compound  symmetry  case  method  remark  V/N [Å3/atom]  observed
In3GaAl2As6  Cm  +2.4% equibiaxial strain in (001)  r2SCAN  -  26.2  -
MgHgTe2  Pmn2_1  under uniaxial strain of +0.75% in the [010] direction  PBEsol  -  34.0  -
CdSiSbAs  I212121  -  r2SCAN  -  27.1  -
TiNb3Co7Ag  R3m  -  PET-OMat-S (machine-learned potential)  -  13.3  -
C12H16Cl2AuN4O2  P-1  P = 4 GPa  HSE06+D3(BJ)  -  8.5  -
BaTaCoO6  P312  spins parallel  PBEsol  -  14.3  -
alpha-UCdO4  -  +1.5% equibiaxial strain in (0001)  r2SCAN  -  12.7  unstrained UCdO4 (Cmmm): volume 14.09 Å³/atom (diffraction)
Cr5Ga2C3  R-3m  P = 4 GPa  PET-OMat-S (machine-learned potential)  -  10.5  -
MgCdHg2Se4  R3m  R3m-type order, 10% pairs of dissimilar atoms  PBEsol  -  28.1  -
InScSe2  P4/mmm  -  PET-OMat-S (machine-learned potential)  -  24.1  -
InGaZnO4  R3m  -  AM05  -  11.7  -
Cr2TaNbC4  Imma  Imma-type order, 62% pairs of dissimilar atoms  PET-OMat-S (machine-learned potential)  not the ground state  10.2  -
CaGeSe2  Fd-3m  -  vdW-DF3-opt2  -  24.3  -
CaBi2TiO6  R3  P = 16 GPa  SevenNet-l3i5 (machine-learned potential)  -  12.5  -
CoNi2Li  P4/mmm  -  PET-OMat-S (machine-learned potential)  -  11.3  -
In8AlGaP6Sb4  C2  -  HSE06  -  28.0  -